Simulation summary

At the PBE level, Co₂ThSi₂ (I4/mmm) shows a volume of 16 Å^3/atom.
At the PBE level, Ir₂ErSi (I4₁/amd) (treated as non-magnetic) shows a volume of 18 Å^3/atom.
According to r2SCAN+rVV10, LiC₆Br (P6̄m2) has a volume of 14 Å^3/atom.
At the r2SCAN+rVV10 level, Ga₂BaSiSe₆ (P1) shows a volume of 26 Å^3/atom.
According to r2SCAN+D4, Hg₃HF₃ (C2/m) has a volume of 16 Å^3/atom.
According to r2SCAN, Co₆MgGe₆ (P6/mmm) has a volume of 13 Å^3/atom. In experiments on it, the volume is 13.27 Å³/atom (diffraction).
At the r2SCAN level, Ta₄HfC₄N (I4/m) shows a volume of 11 Å^3/atom.
At the r2SCAN+D4 level, PBrCl8 (Imm2) shows a volume of 33 Å^3/atom.
At the r2SCAN level, ordered Rb₀.₂₅K₀.₇₅NiO₂ (Cmm2) shows a volume of 14 Å^3/atom.
According to r2SCAN+rVV10, silver tantalate (AgTaO₃) (R3̄c) has a volume of 12 Å^3/atom. Experiment gives AgTaO3 (R3c) a volume of 12.10 Å³/atom (diffraction).
At the PBE level, ZnMg₂Gd₆ (Immm) shows a volume of 29 Å^3/atom.
According to r2SCAN+rVV10, Li₃B₂Cl₉ (P1̄) has a volume of 21 Å^3/atom.
At the r2SCAN+rVV10 level, MgLi₂I₄ (I4̄2m) shows a volume of 36 Å^3/atom.
At the r2SCAN+U+rVV10 level, VReBr6 (P42/m) shows a volume of 30 Å^3/atom.
At the HSE06 level, TiBa₂OF₆ (Cc) shows a volume of 16 Å^3/atom. When it is measured, the volume is 15.49 Å³/atom (diffraction).
At the r2SCAN level, Sr₃AsCl₃ (Pm3̄m) shows a volume of 32 Å^3/atom.
According to r2SCAN, In₂Re₈P (P4/mmm) has a volume of 16 Å^3/atom.
At the r2SCAN level, lithium titanosilicate (Li₂TiSiO₅) (P1̄) shows a volume of 11 Å^3/atom.
According to r2SCAN+rVV10, TlInI2 (R-3m) has a volume of 41 Å^3/atom.
At the r2SCAN+rVV10 level, Al₂TlAsO₆ (C2/m) shows a volume of 14 Å^3/atom.
At the r2SCAN0 level, MgLiCl₃ (R3̄) shows a volume of 20 Å^3/atom.
At the PBE level, GaSrSi (P6̄m2) shows a volume of 24 Å^3/atom.
At the r2SCAN level, Li4GeO4 (P-421c) shows a volume of 9 Å^3/atom. Measurements on Li4GeO4 (Cmcm) find a volume of 9.60 Å³/atom (diffraction).
According to r2SCAN, alpha-tin(II) diphosphate (P2₁/c) has a volume of 15 Å^3/atom. Experiment gives Sn2P2O7 (P-1) a volume of 15.19 Å³/atom (293 K, diffraction).
At the HSEsol level, vacancy-ordered double perovskite thallium hexachlorozirconate shows a volume of 27 Å^3/atom.
According to PBE, Li2MgGeSe4 (Pmn21) has a volume of 25 Å^3/atom.
At the r2SCAN level, RuTiAgBaO₆ (Pmm2) shows a volume of 12 Å^3/atom.
At the r2SCAN+rVV10 level, FeCoS₂ (Pccm) shows a volume of 18 Å^3/atom.
At the r2SCAN level, Sn₈Mn₉Sr₂ (Cm) shows a volume of 21 Å^3/atom.
According to r2SCAN, CoMn₂FeO₈H₂ (Pm) has a volume of 8 Å^3/atom.
At the r2SCAN level, Al₆Ni₃Si (Fmm2) shows a volume of 14 Å^3/atom.
According to r2SCAN+rVV10, Ba₂(OH)₄·3H₂O (Pm) has a volume of 10 Å^3/atom.